First-principles data

| formula | space group | case | theory | remark | result | observed |
|---|---|---|---|---|---|---|
| HfTi3Si4 | Pmmm | +4.5% biaxial strain in the (010) plane | RPBE | doubtful: the k-mesh, or the interpolation on it, may be too coarse | density of electronic states g(E) within roughly 0.2 eV on either side of the Fermi level 0.521 states/eV per atom | - |
| HfRu2IrO8 | C2/m | - | SCAN | - | density of electronic states g(E) within roughly 0.4 eV on either side of the Fermi level 0.579 states/eV per atom | - |
| B2 CoGa | Pm-3m | - | PBEsol | - | density of electronic states g(E) within roughly 0.2 eV on either side of the Fermi level 0.700 states/eV per atom; average vF 2.651 10⁵ m/s | - |
| BaHf3O6 | P4/mmm | - | PBE | - | volume per atom 14 Å3/atom | - |
| InAlZnO4 | R3m | - | PBEsol | - | softest optical mode frequency at q = 0 (negative if unstable) 93.17 cm⁻¹; ε∞ (isotropic average) 4.092; polarization-averaged long-wavelength refractive index 2.023 | - |
| PbSi5N8 | I-4 | - | PET-MAD-S 1.6 (machine-learned potential) | - | formation enthalpy -0.7 eV per atom | - |
| In2SbAs | P-4m2 | +2% biaxial strain in the (001) plane | PBEsol | - | volume per atom 32 Å3/atom | - |
| KCl | - | - | PBEsol | - | bulk elastic modulus 19 GPa | bulk modulus = 18.2 GPa (298 K, adiabatic) |
| La2Si3O9 | P6_3/m | - | PBE+D3(BJ) | - | volume per atom 15 Å3/atom | - |
| Ca2ZnO2Cl2 | I4/mmm | - | PBEsol | - | volume per atom 16 Å3/atom | - |
| FeB-type HfSi | - | +1% uniaxial strain along [100] | PBE | - | largest Hf–ligand distance in the first coordination shell 2.911 Å; average strain perpendicular to the loading direction -0.289 % | - |
| ZrO2 | C2/m | - | r²SCAN | - | calculated VBM–CBM gap 4.9 eV | ZrO2 (phase not stated): band gap = 5.8 eV (gate oxide) |
| NbGe2 | I4/mmm | - | SevenNet-l3i5 (machine-learned potential) | - | volume per atom 17 Å3/atom | - |
| PdNi3Si4 | Pm | - | PBE | doubtful: it includes the strain energy of another functional's geometry | formation enthalpy -0.4 eV per atom | - |
| InAlN2 | P3m1 | - | LDA | without LO-TO splitting | highest phonon wavenumber at q = 0 (without LO–TO splitting) 723 cm⁻¹ | - |
| AlSb | - | - | r²SCAN | - | calculated VBM–CBM gap 1.5 eV | band gap = 1.6 eV (300 K) |
| Sb4SSe2Te3 | Cm | -2% biaxial strain in the (001) plane | PBE+D3(BJ) | - | volume per atom 28 Å3/atom | - |
| Al3B3N4As2 | Amm2 | - | PBE+D3(BJ) | - | volume per atom 14 Å3/atom | - |
| rutile GeO2 | P4_2/mnm | - | r²SCAN | - | elastic stiffness coefficient c33 577.4 GPa; elastic stiffness coefficient c44 159.1 GPa; Voigt-Reuss-Hill Poisson ratio ν_VRH 0.252; polycrystalline P-wave velocity 8.592 km/s; polycrystalline transverse sound velocity 4.951 km/s; elastic Debye temperature θD 777.0 K | C33 = 599.4 GPa (single crystal, ultrasonics), C44 = 161.5 GPa (rutile structure, 298 K), Poisson's ratio = 0.26 (tetragonal, isotropic average), longitudinal speed of sound = 8.56 km/s (rutile, 298 K), transverse speed of sound = 4.9 km/s (rutile, 298 K), Debye temperature = 870 K (tetragonal) |
| PbGe7 | Pmm2 | - | GFN1-xTB (tight binding) | - | bulk elastic modulus 59 GPa | - |
| Ti2SiGe | C2/m | - | PET-OMAD-S (machine-learned potential) | - | softest optical mode frequency at q = 0 (negative if unstable) 50.37 cm⁻¹ | - |
| Sr2ZrRuO6 | I4/m | -4.5% biaxial strain in the (001) plane | r²SCAN | - | relative change in the (001) interplanar spacing 3.237 % | - |
| L10 CoPd | - | +1% biaxial strain in the (001) plane | PBEsol | - | relative change in the (001) interplanar spacing -1.092 % | - |
| NiAgRu2 | P4mm | - | SevenNet-0 (machine-learned potential) | without LO-TO splitting | highest phonon wavenumber at q = 0 (without LO–TO splitting) 324 cm⁻¹ | - |
| GaAl3O6 | R-3 | - | LDA | - | formation enthalpy -3.0 eV per atom | - |
| GdIr4C4 | P42/n | - | PBE+U | - | max. atomic spin moment ms 6.880 μ_B | - |
| Ti3AlB | Pm-3m | -1.2% uniaxial strain along [110] | SevenNet-0 (machine-learned potential) | - | strain energy 0.643 meV/atom; uniaxial stress σ (positive in tension) -1.150 GPa | - |
| MnCuZnAl | P4mm | +3.38% shear strain between [100] and [001] | PET-OMat-S (machine-learned potential) | - | strain energy 4.376 meV/atom; τ_shear 3.148 GPa | - |
| cubic perovskite BaTiO3 | - | started as Pmmm | AM05 | doubtful: it includes the strain energy of another functional's geometry | energy relative to the Pm-3m phase 0.04 meV/atom | - |
| InAlSb2 | P-4m2 | - | HSE06+D3(BJ) | - | calculated minimum direct band gap 1.606 eV | - |
| Ca2SnZrO6 | Fm-3m | - | PBE | without LO-TO splitting | highest phonon wavenumber at q = 0 (without LO–TO splitting) 839 cm⁻¹ | - |
| Pb3Ge2Si | P3m1 | at 1.5 GPa | PBE | - | unit cell dimension a 4.460 Å; c-axis lattice parameter 10.95 Å; density 6.999 g/cc; ⟨dNN⟩ 2.722 Å; shortest center-to-vertex distance in the Ge coordination polyhedron 2.741 Å; largest Ge–ligand distance in the first coordination shell 2.758 Å | - |